DFT results

| Compound | Space group | Method | V/N [Å3/atom] | experiment |
|---|---|---|---|---|
| Au₅Sb | Cmmm | r2SCAN | 19 | - |
| C15 TaCo₂ | Fd3̄m | r2SCAN | 13 | volume 12.59 Å³/atom (diffraction) |
| BiSb₂Te₄ | R3̄m | r2SCAN+rVV10 | 33 | - |
| weberite-type Sm₃TaO₇ | Cmcm | r2SCAN | 14 | - |
| EuLuPd₂ | P4/mmm | r2SCAN | 22 | - |
| SrHf₄N₆ | Cmcm | r2SCAN | 13 | - |
| MgZr₂Ta | Pmmm | r2SCAN | 21 | - |
| Sr₄GaMoO₈ | Cmmm | r2SCAN+U | 14 | - |
| Li2AgGe | R-3m | r2SCAN | 15 | volume 15.20 Å³/atom (150 K, diffraction) |
| CaY₃Ru | C2/m | r2SCAN | 30 | - |
| PuB₂O₆ | C2 | r2SCAN+rVV10 | 13 | - |
| CaFe4Ga8 | I4/mmm | r2SCAN | 15 | - |
| TlPbI₂Br | Cmcm | r2SCAN+rVV10 | 38 | - |
| BaRe₂O₈ | P3̄m1 | r2SCAN+rVV10 | 18 | - |
| CuTe₂ | P3̄m1 | r2SCAN+rVV10 | 23 | - |
| KNpVCl₆ | P3̄1c | r2SCAN+U | 31 | - |